Calculated properties

formula  space group  case  measured  theory  result
Zr3N  P6322  (11-20) face  -  r²SCAN  surface energy per unit area 2.12 J m⁻²
Ti3SiN2  P63/mmc  -  -  r²SCAN  r2SCAN electron-phonon resistivity at 300 K in the lowest-resistivity direction, including any SOC correction 49.36 uOhm cm
Heusler Co2TiAl  Fm-3m  -  -  r²SCAN  mass per unit volume 6.49 g/cc; E_compound − E_competing phases -81 meV/atom; cohesion energy 5.04 eV per atom; DOS at the Fermi level 0.25 per eV per atom
LaRhCd3  Pnma  spin-orbit: if heavy  -  isotropic Eliashberg theory in r2SCAN  superconducting transition temperature from isotropic Eliashberg theory 1.3 K
FeZn  P4/mmm  (101) face  -  r²SCAN  work function φ 4.71 eV
ZrAl3C3  P63/mmc  -  -  r²SCAN  enthalpy of formation -0.44 eV per atom
chalcostibite-type CuSbSe2  -  -  formation enthalpy = -98.5 kJ/mol (298 K, EMF)  r2SCAN+rVV10  enthalpy of formation -0.25 eV per atom
Fe13Rh3  P4/mmm  (212) face  -  r²SCAN  surface energy per unit area 2.61 J m⁻²
MgCd2Se3  Imm2  -  -  DD-RSH-CAM with spin-orbit coupling  calculated energy gap 2.64 eV
Ca4In2N  I41/amd  -  -  r²SCAN  signed spin polarisation of the current (majority +, minority −) 0.00 %; lowest plasma frequency ωp along any direction 1.44 eV; free-carrier plasma frequency along the direction where it is highest 2.95 eV; electron mean free path–resistivity product λρ_0 36.6 10⁻¹⁶ Ω m²; best-axis ρλ product 27.0 10⁻¹⁶ Ω m²; ρλ along the worst axis 125.5 10⁻¹⁶ Ω m²
CrPO4  Imma  -  -  r2SCAN+U  shear modulus μ 78 GPa; E-modulus 192 GPa
Mn5Co6As  Cmmm  (132) face  -  r²SCAN  surface energy per unit area 2.24 J m⁻²
Co2Te3O8  C2/c  -  -  PBEsol+DMFT at 600 K with no U on the anions  photon energy at which an insulator's DMFT absorption coefficient reaches 5 μm⁻¹ 3.0 eV; α_DMFT(λ = 633 nm) 0.0 per μm; DMFT reflectance at 633 nm 16 %; calculated paramagnetic bandgap Eg in the dynamical mean-field theory optics calculation 2.4 eV; DMFT-calculated solar absorptivity at a film thickness of 200 nm 8.7 %
Zn3(AsO4)2  P21/c  -  -  r2SCAN+rVV10  enthalpy of formation -1.57 eV per atom
Na3Rh4Ga4  I-43m  -  -  r²SCAN  total magnetic moment per atom 0.00 μB per atom
ZnSnAsP  I212121  -  -  r2SCAN, quasi-harmonic to first order  mean linear thermal expansion coefficient at 300 K from r2SCAN 6.5 ppm/K; mean linear CTE (300–1000 K, r2SCAN) 7.2 ppm/K; Grüneisen γ (300 K, r²SCAN) 0.82; (∂P/∂T)_V at 300 K (r2SCAN) 1.31 MPa/K
Sr12Al14O33  P1  -  -  r2SCAN0  ion-clamped dielectric constant 2.50; lowest zone-centre optical mode frequency 52 cm⁻¹; maximum phonon frequency ω_max at Γ (with NAC) 940 cm⁻¹
In3GaTi2O10  P21  -  -  r2SCAN+U  ion-clamped dielectric constant 5.02; lowest zone-centre optical mode frequency 73 cm⁻¹; maximum phonon frequency ω_max at Γ (with NAC) 882 cm⁻¹
BaMg2O3  Immm  -  -  r²SCAN  mass per unit volume 4.90 g/cc; cohesion energy 5.19 eV per atom
La2Zn3Ge6  Cmcm  -  volume = 20.20 Å³/atom (293 K, diffraction)  r²SCAN  cell volume per atom 20.4 Å³ per atom
BaSe3  P-421m  -  -  a photodiode's simulation (drift-diffusion, with HSE06's gap and AMSET on r2SCAN's bands)  photodiode 3 dB bandwidth 8.50 GHz; efficiency-bandwidth product 8.50 GHz; photocurrent density at saturation 1475.0 A/cm²; quantum efficiency η at λ = 405 nm 100 %
ZnPtF6  R-3  -  -  DD-RSH-CAM with spin-orbit coupling  calculated Eg^dir − Eg (DD-RSH-CAM) 0.00 eV
Sc2CuSi2  C2/m  gap: HSE06  -  Meep, on r2SCAN  mask's best-focus shift between two pitches 7.7 nm; dense L/S contrast of the mask 93.5 %
Ba2WO5  Pnma  (101) face  -  r²SCAN  surface energy per unit area 0.51 J m⁻²